Relaxed structures from a DFT study of interstitial K in ZnTe (F-43m)

They can include metastable forms and reference structures, such as a clean host or a free molecule. Learned potentials proposed many of the starting structures, and made any amorphous part.

A periodic cell (KTe27Zn27, charge +1), relaxed in DD-RSH-CAM:
55
Lattice="9.1221 0 -9.1221 0 9.1221 -9.1221 9.1221 9.1221 0" pbc="T T T"
Te 13.66 13.668 -16.795
Te 10.621 10.619 -16.738
Te 16.708 16.701 -16.739
Te 10.635 7.576 -13.703
Te 7.583 10.638 -13.694
Te 13.663 10.578 -13.695
Te 10.57 13.673 -13.695
K 13.672 13.68 -13.693
Te 16.769 13.662 -13.698
Te 13.676 16.781 -13.693
Zn 9.114 9.112 -12.235
Zn 6.217 6.223 -12.042
Zn 12.014 12.039 -12.025
Te 10.635 4.533 -10.666
Te 13.665 7.576 -10.665
Te 4.544 10.635 -10.663
Te 16.707 10.618 -10.657
Te 7.578 13.67 -10.659
Te 10.627 16.703 -10.653
Te 7.677 7.672 -10.563
Te 10.554 10.55 -10.581
Te 13.681 13.67 -10.591
Zn 9.11 5.997 -9.134
Zn 6.002 9.111 -9.131
Zn 12.207 9.115 -9.133
Zn 15.214 12.128 -9.114
Zn 9.106 12.202 -9.133
Zn 12.131 15.208 -9.112
Te 10.541 7.665 -7.701
Te 7.656 10.548 -7.69
Te 7.581 4.538 -7.601
Te 4.543 7.574 -7.604
Te 13.672 10.635 -7.604
Te 10.637 13.663 -7.606
Zn 12.019 6.234 -6.221
Zn 6.2 12.027 -6.235
Zn 9.099 3.011 -6.108
Zn 6.065 6.067 -6.087
Zn 3.01 9.097 -6.111
Zn 15.221 9.137 -6.116
Zn 12.158 12.16 -6.083
Zn 9.129 15.207 -6.117
Zn 9.103 9.113 -6.037
Te 4.548 4.548 -4.57
Te 7.576 7.579 -4.568
Te 10.636 10.631 -4.573
Zn 6.064 3.038 -3.055
Zn 3.027 6.066 -3.058
Zn 9.084 6.09 -3.032
Zn 6.075 9.096 -3.039
Zn 12.126 9.132 -3.027
Zn 9.123 12.124 -3.035
Zn 3.005 3.006 -0.025
Zn 6.078 6.088 -0.032
Zn 9.104 9.104 -0.014

A periodic cell (KTe27Zn27, net moment 1 μB), relaxed in DD-RSH-CAM with forces of up to 0.21 eV/Å left:
55
Lattice="9.1221 0 -9.1221 0 9.1221 -9.1221 9.1221 9.1221 0" pbc="T T T"
Te 10.647 10.611 -16.77
Te 13.824 13.506 -16.798
Te 16.736 16.696 -16.768
Te 7.612 10.6 -13.755
Te 10.642 13.7 -13.793
Te 16.707 13.684 -13.754
Te 13.646 16.692 -13.788
Te 10.663 7.559 -13.724
Te 13.669 10.635 -13.738
Zn 12.143 12.188 -12.257
Zn 9.127 9.087 -12.223
Zn 6.109 12.119 -12.228
Zn 18.184 12.195 -12.169
Zn 15.169 15.205 -12.247
Zn 15.086 9.131 -12.111
Zn 3.182 9.228 -12.105
Zn 9.022 15.038 -12.075
Te 10.67 10.621 -10.753
Te 10.665 4.5 -10.694
Te 7.598 7.55 -10.731
Te 13.674 7.508 -10.655
Te 16.693 10.625 -10.651
Te 13.679 13.664 -10.715
Te 10.636 16.716 -10.717
Te 4.691 10.628 -10.58
Te 7.597 13.521 -10.58
Zn 9.142 6.031 -9.239
Zn 12.174 9.092 -9.234
Zn 12.173 15.199 -9.205
Zn 6.183 9.05 -9.096
Zn 9.21 12.054 -9.114
Zn 15.187 12.172 -9.141
Zn 6.111 15.161 -9.149
Te 10.669 7.542 -7.838
Te 7.618 4.559 -7.665
Te 4.548 7.578 -7.657
Te 13.672 10.604 -7.68
Te 10.66 13.688 -7.67
Te 7.819 10.434 -7.611
Zn 12.266 5.986 -6.42
Zn 6.051 6.036 -6.172
Zn 6.238 11.989 -6.154
Zn 12.221 12.195 -6.195
Zn 9.114 3.025 -6.146
Zn 3.04 9.099 -6.118
Zn 15.195 9.111 -6.15
Zn 9.139 15.191 -6.125
Zn 8.132 10.079 -4.971
K 10.395 7.8 -4.899
Te 4.591 4.514 -4.611
Te 10.774 10.814 -4.508
Te 7.391 7.457 -4.439
Zn 3.05 6.025 -3.092
Zn 3.048 3.006 -0.045
Zn 9.118 9.11 -0.041

A periodic cell (KTe27Zn27, charge -1), relaxed in DD-RSH-CAM:
55
Lattice="9.1221 0 -9.1221 0 9.1221 -9.1221 9.1221 9.1221 0" pbc="T T T"
Te 10.662 10.621 -16.769
Te 16.733 16.683 -16.782
Te 13.867 13.435 -16.741
Te 7.611 10.602 -13.753
Te 10.634 13.71 -13.785
Te 16.701 13.771 -13.773
Te 13.635 16.697 -13.803
Te 10.683 7.56 -13.722
Te 13.662 10.641 -13.703
Zn 12.14 12.201 -12.255
Zn 15.158 15.233 -12.254
Zn 9.132 9.08 -12.225
Zn 15.09 9.135 -12.072
Zn 9.014 15.059 -12.072
Te 10.595 4.383 -10.789
Te 10.671 10.629 -10.765
Te 7.594 7.554 -10.73
Te 13.68 13.68 -10.707
Te 10.634 16.763 -10.744
Te 13.66 7.475 -10.647
Te 4.701 10.627 -10.574
Te 7.61 13.525 -10.574
Te 16.639 10.632 -10.547
Zn 9.144 5.964 -9.32
Zn 12.176 9.096 -9.245
Zn 12.166 15.244 -9.224
Zn 6.038 3.076 -9.088
Zn 6.247 9.118 -9.069
Zn 9.187 12.028 -9.108
Zn 6.082 15.123 -9.128
Te 10.723 7.431 -7.929
Te 7.617 4.584 -7.654
Te 4.561 7.616 -7.673
Te 13.665 10.599 -7.675
Te 10.667 13.704 -7.702
Te 7.967 10.343 -7.58
Zn 12.289 5.948 -6.411
Zn 3.139 3.12 -6.211
Zn 6.043 6.067 -6.169
Zn 15.203 9.102 -6.157
Zn 9.117 3.028 -6.149
Zn 3.058 9.118 -6.101
Zn 6.378 11.89 -6.088
Zn 9.161 15.21 -6.139
K 10.322 7.864 -4.978
Zn 7.956 10.175 -4.757
Te 4.602 4.543 -4.609
Te 10.862 10.843 -4.578
Te 7.351 7.411 -4.391
Zn 8.938 12.046 -3.186
Zn 6.102 3.012 -3.103
Zn 3.017 5.985 -3.066
Zn 3.188 0.169 -3.039
Zn 3.05 3.044 -0.061
Zn 9.116 9.118 -0.028

A periodic cell (KTe27Zn27, atomic moments summing to 0.5 μB), relaxed in r2SCAN+rVV10:
55
Lattice="9.1221 0 -9.1221 0 9.1221 -9.1221 9.1221 9.1221 0" pbc="T T T"
Zn 18.227 18.225 -18.24
Te 10.655 10.571 -16.728
Te 13.687 13.576 -16.735
Te 16.724 16.645 -16.737
Zn 9.094 12.08 -15.254
Zn 15.222 18.175 -15.221
Te 13.754 10.376 -13.792
Te 10.437 13.803 -13.827
Te 10.643 7.509 -13.73
Te 7.595 10.584 -13.71
Te 16.713 13.577 -13.703
Te 13.685 16.672 -13.691
K 13.455 13.351 -13.495
Zn 9.206 9.134 -12.237
Zn 6.082 12.127 -12.191
Zn 12.156 18.217 -12.177
Zn 6.227 6.147 -12.07
Zn 11.174 13.255 -11.199
Te 10.773 10.613 -10.789
Te 10.653 4.487 -10.681
Te 13.716 7.499 -10.665
Te 7.724 7.641 -10.655
Te 4.568 10.593 -10.674
Te 16.706 10.558 -10.676
Te 10.621 16.717 -10.654
Te 7.578 13.626 -10.646
Te 13.821 13.759 -10.47
Zn 9.261 12.12 -9.274
Zn 9.148 6.016 -9.165
Zn 6.088 9.073 -9.166
Zn 12.237 9.127 -9.226
Zn 3.032 12.098 -9.143
Zn 15.255 12.065 -9.094
Zn 6.067 15.125 -9.105
Zn 12.094 15.186 -9.094
Te 7.72 10.557 -7.766
Te 4.573 7.547 -7.671
Te 10.633 7.647 -7.748
Te 7.62 4.519 -7.636
Te 13.704 10.573 -7.606
Te 10.621 13.618 -7.587
Zn 12.075 6.173 -6.246
Zn 6.194 11.851 -6.188
Zn 6.083 6.048 -6.135
Zn 3.06 9.001 -6.143
Zn 9.146 9.098 -6.126
Zn 12.18 12.119 -6.103
Zn 9.094 15.127 -6.075
Te 4.58 4.514 -4.605
Te 7.611 7.57 -4.642
Te 10.652 10.594 -4.592
Zn 3.051 6.027 -3.075
Zn 6.105 9.006 -3.084
Zn 9.019 6.121 -3.021
Zn 9.119 12.092 -3.047
